First-principles data

At the DFT-r2SCAN level, Zn12Ti23GeO60 [Cm] shows a ρ_calc of 3.83 g/cm³, a decomposition energy (negative if stable) of 121 meV atom⁻¹ and a cohesive energy Ec of 5.87 eV per atom.
According to DFT-r2SCAN, Ca7Ge3N2 [Cmmm] has a cell volume per atom of 22.2 Å3/atom.
According to DFT-r2SCAN, the (100) surface of TiFe7 [Im-3m] has a surface formation energy of 2.38 J m-2.
At the DFT-r2SCAN level, a ZnAl2Se2S2(11-1) slab [C2] (remark: may be polar) shows a surface formation energy of 0.58 J m-2.
At the DFT-PBEsol level, Nb2C [P-3m1] shows a bulk modulus B0 of 232 GPa.
According to r2SCAN+rVV10, ZrAsTe [Immm] has a net spin moment of 0.00 μB per atom.
At the TDDFT on the F centre (PBE0, in an embedded cluster) level, SrCaO2 [P4/mmm] shows a band-averaged optical absorption energy of the F centre calculated with TD-DFT of 3.46 eV, a TD-DFT energy of the lowest component of the F-centre absorption band of 3.19 eV and a F-band splitting from TDDFT of 0.83 eV.
At the RPBE level, the (01-111) surface of SrSn3Te4 [R-3m] shows a DFT (RPBE) adsorption energy for H* of 1.08 eV.
At the DFT-r2SCAN level, LaRh6Ge4 [P-6m2] shows a formation enthalpy of -0.79 eV per atom.
According to DFT-r2SCAN, a BaMn2O3(011) slab [Immm] (remark: may be polar) has a surface formation energy of 1.39 J m-2.
At the DFT-r2SCAN level, half-Heusler HfCoSb [F-43m] (no spin) shows a cell volume per atom of 18.3 Å3/atom.
According to DFT-HSE06, ZnMoO4 [P2/c] has a calculated Eg (direct) of 3.57 eV. When ZnMoO4 (P2/c) is measured, the optical gap is 3.17 eV (at an unstated temperature, by optical absorption, on a powder of microcrystals).
At the HSEsol level, Bi11Sc12O44(PO4) [C2] shows a formation enthalpy of -2.11 eV per atom.
According to r2SCAN with spin-orbit coupling, AgCuZnSiTe4 [I-4] has an overall uniaxial spin fraction at the valence band maximum in r²SCAN of 50 %, a spin splitting at the bottom of the conduction band with the r2SCAN meta-GGA of 4 meV, a linear-in-k spin-splitting parameter of the conduction band edge from r²SCAN of 0.22 eV Å, a Rashba-like share of the spin pattern at the bottom of the conduction band (r2SCAN meta-GGA) of 73 %, a single-axis share of the spin texture at the conduction band minimum in r²SCAN of 69 % and an overall weight of one spin axis in the CB-edge spin texture with the r2SCAN meta-GGA of 43 %.
At the DFT-HSE06 level, LaTiSbO6 [P312] shows a formation enthalpy of -2.70 eV per atom.
According to DFT-r2SCAN, CdIn5O8 [F-43m] has a modulus of elasticity in shear of 45 GPa and a Young modulus of 123 GPa.